Crystal; Space group; experimental value; Method; Volume [Å³/atom]
monoclinic CaNi₂F₆; C2/m, No. 12; -; CHGNet 0.3.0+D3(BJ) (machine-learned potential); 13
tetragonal NaAlSe₂; I4̄2d, No. 122; NaAlSe2 (C2/c): volume = 24.88 Å³/atom (diffraction); PET-OMat-S (machine-learned potential); 27